First-principles data

[DFT (LDA)] manganese nickel nitride (Mn₃NiN) (Pm3̄m), ε_[001] = +1.5%, uniaxial: density of states within about 0.2 eV of the Fermi energy = 1.618 states/eV per atom, degree of spin polarisation around E_F = 16.03 %, maximum spin magnetic moment on a single atom = 1.826 μ_B
[PET-MAD-S 1.6 (machine-learned potential)] HfZr₃O₈ (Amm2): volume per atom = 11.3 Å^3/atom
[DFT-PBE] cesium-I: volume per atom = 117.0 Å^3/atom [lab value: volume = 110.45 Å³/atom (5 K, diffraction)]
[PET-OMat-S (machine-learned potential)] CdHg₂Zn₅Se₈ (Pm): lowest optical phonon frequency at Γ (imaginary shown as negative) = 18.17 cm-1
[DFT-PBEsol] MnFeTe2 (P-3m1), +1% biaxial strain in the (0001) plane: lattice strain Δd/d_0 of the (0001) planes = -0.767 %
[DFT-r2SCAN] SnGeSiO₆ (P2): volume per atom = 17.2 Å^3/atom
[WC] TaNiSi (F4̄3m): lowest optical phonon frequency at Γ (imaginary shown as negative) = 238.2 cm-1
[DFT-PBE] Ga₃Al₃P₅As (Pmm2), ε_[100] = +1%, uniaxial: volume per atom = 21.4 Å^3/atom
[PET-OMAD-S (machine-learned potential)] AuCu₂I₃ (P3m1): modulus of rigidity (Hill average) = 12.21 GPa, Young's modulus (Voigt–Reuss–Hill average) = 33.68 GPa, C11 = 59.03 GPa, C12 = 36.93 GPa, C13 = 37.05 GPa, C33 = 82.24 GPa
[DFT (LDA)] Sn₄S₅Se₃, sheet, +1% in-plane uniaxial strain perpendicular to the shortest lattice vector (remark: doubtful): conduction band minimum below the vacuum level = 5.40 eV
[LDA (VWN)] indium sesquioxide (In₂O₃) (Pnma) (remark: doubtful: it includes the strain energy of another functional's geometry): total-energy difference E − E_Pbcn = 180.1 meV atom⁻¹
[PBEsol+U] cubic barium titanium oxide (Pm3̄m), ε_biax = +3% in the (001) plane: volume per atom = 13.4 Å^3/atom [lab value: unstrained BaTiO3 (Pm-3m): volume = 13.14 Å³/atom (298 K, diffraction)]